First-principles data

Crystal; Space group; System; Functional; Remark; Result; experimental value
HfZrRh4; F-43m; -; PBEsol; -; computed band-gap energy 0.0 eV; -
C9H8BrNO; P-1; under 4 GPa; rVV10; -; mean atomic volume 9 Å3/atom; C9H8BrNO (P-1) at ambient pressure: volume = 10.67 Å³/atom (298 K, diffraction)
CuFeBi; P4/nmm; uniaxially strained by +1.6% along [001]; LDA; doubtful; "magnetocrystalline anisotropy per atom (positive favours an easy axis over an easy plane) -0.321 meV atom⁻¹; K_MCA (> 0 for an easy axis) -3.165 MJ/m³"; -
Au3Ag6In2; C2/m; -; r2SCAN; -; heat of formation -0.1 eV atom⁻¹; -
NaZn4As3; R-3m; +1.6% [11-20] uniaxial strain, lateral dimensions fixed; PBEsol; -; "near-Fermi-level density of states (DOS, window half-width ≈ 0.2 eV) 0.059 states/eV per atom; energy difference ΔE with respect to the unstrained lattice 1.384 meV atom⁻¹; uniaxial stress (tension positive) 1.638 GPa"; -
boron nitride; F-43m; +3.6% [110]/[001] shear strain; PBEsol; -; "strong optical absorption onset E_onset at 10 μm⁻¹ 8.602 eV; spectral reflectance at 589 nm 14.01 %; 589 nm refractive index 2.197; absorption index k at 589 nm 0.000; 193 nm refractive index 2.495; absorption index k at 193 nm 0.000"; unstrained BN (cubic, F-43m): refractive index = 2.12
Sc4Se3Te3; R-3m; biaxially strained by -0.75% in the (0001) plane; rev-vdW-DF2; -; "energy difference ΔE with respect to the unstrained lattice 1.020 meV atom⁻¹; mean in-plane normal stress in the tension-positive convention -0.763 GPa"; -
In2AsSb2P5; I-4m2; keeping the In2AsAl2P5 lattice; HISS+SOC; -; computed band-gap energy 0.0 eV; -
Mo3VS8; P6_3/mmc; -; HSE06; doubtful: it includes the strain energy of another functional's geometry; heat of formation -0.9 eV atom⁻¹; -
Hf3TiO8; Cmmm; keeping the Hf3ZrO8 lattice; HSE06; -; electron effective mass 1.58 m0; -
MnPd; P4/mmm; biaxially strained by +3% in the (001) plane; LDA; not the ground state; mean atomic volume 14 Å3/atom; unstrained MnPd (P4/mmm): volume = 14.84 Å³/atom (diffraction)
Rb2Ag2HfO4; C222; -; r2SCAN; -; computed band-gap energy 1.0 eV; -
Ca2RuBiO6; C2/m; -; PBEsol; -; mean atomic volume 13 Å3/atom; -
CsMg4SbBi2; P4/mmm; -; HSE06; -; mean atomic volume 33 Å3/atom; -
RbIn2TiCl6; R3; biaxially strained by +0.75% in the (0001) plane; PBEsol; -; "lattice constant a 7.554 Å; cell parameter along the c axis 18.43 Å; mass density 3.149 g/cc; average nearest-neighbor distance ⟨dNN⟩ 2.614 Å; shortest bond length from In to its first coordination sphere 3.056 Å; largest In–ligand distance in the first coordination shell 3.218 Å"; -
TaNi2; Cmmm; -; PBEsol; -; heat of formation -0.2 eV atom⁻¹; -
cinnabar mercuric telluride; -; uniaxially strained by -3.6% along [0001]; HSE06; -; "lattice constant a 4.788 Å; cell parameter along the c axis 9.970 Å; mass density 8.261 g/cc; average nearest-neighbor distance ⟨dNN⟩ 2.697 Å; shortest bond length from Hg to its first coordination sphere 2.697 Å; largest Hg–ligand distance in the first coordination shell 2.697 Å"; unstrained HgTe (F-43m): density = 8.079 g/cm³ (single crystal, 290 K)
C6H6N4O2; P-1; -2% biaxial strain in the (100) plane; HSE06+D3(BJ); -; computed band-gap energy 3.9 eV; -
HfZrCo4; F-43m; -; SevenNet-l3i5 (machine-learned potential); -; "vL (polycrystal) 4.993 km s⁻¹; aggregate shear-wave velocity VS 2.247 km s⁻¹; elastic Debye temperature θD 315.7 K"; -
Cs2TaCl4I2; I4/mmm; -; PET-MAD-S 1.6 (machine-learned potential); without LO-TO splitting; highest phonon wavenumber at q = 0 (without LO–TO splitting) 317 cm⁻¹; -
C7H9NO2S; P1; under 1 GPa; rev-vdW-DF2; doubtful; directionally averaged hole effective mass (harmonic mean) 2.880 m0; -
CaPt2AlSn; P4/nmm; uniaxially strained by +1% along [110]; PBEsol; -; computed band-gap energy 0.0 eV; -
Zn2SeS; P-4m2; -; LAK; -; mean atomic volume 22 Å3/atom; -
TiNi6Ga; P4/mmm; +1.8% [100]/[001] shear strain; HSE06; -; "near-Fermi-level density of states (DOS, window half-width ≈ 0.2 eV) 0.480 states/eV per atom; energy difference ΔE with respect to the unstrained lattice 1.495 meV atom⁻¹; shear component of the stress tensor 2.367 GPa"; -
TiOsFeAl; F-43m; biaxially strained by +2.4% in the (001) plane; OFR2; -; total magnetic moment per atom 0.2 μ_B/atom; -
WTi3Se8; P-6m2; keeping the WMo3Se8 lattice; r2SCAN+D3(BJ); -; computed band-gap energy 0.0 eV; -
PdO2F; C2221; +3% biaxial strain in the (010) plane; r2SCAN; -; "lattice constant a 5.807 Å; cell length b 6.374 Å; cell parameter along the c axis 5.217 Å; mass density 5.415 g/cc; average nearest-neighbor distance ⟨dNN⟩ 1.673 Å; shortest bond length from O to its first coordination sphere 1.310 Å"; -
Cu2GaAlSe4; Aem2; +3.6% biaxial strain in the (001) plane; HSE06; -; computed band-gap energy 0.8 eV; unstrained CuAl0.5Ga0.5Se2 (alloy): band gap = 2.21 eV (single crystal, 10 K, from A exciton series, wavelength-modulated reflectivity)
CaMg5Se6; C2/m; -; WC; -; electron effective mass 0.34 m0; -
AgZnGaS3; Cm; biaxially strained by -1% in the (001) plane; PBEsol; -; mean atomic volume 20 Å3/atom; -
Sc4Sb2PSe; P4/mmm; -; r2SCAN; -; "near-Fermi-level density of states (DOS, window half-width ≈ 0.2 eV) 0.264 states/eV per atom; G_Hill 51.35 GPa; polycrystalline Young's modulus (Hill) 127.1 GPa; elastic stiffness c11 183.5 GPa; elastic stiffness c12 28.82 GPa; elastic stiffness c13 29.67 GPa"; -
TaMoAsSb; Imm2; -; PET-OMAD-S (machine-learned potential); -; mean atomic volume 18 Å3/atom; -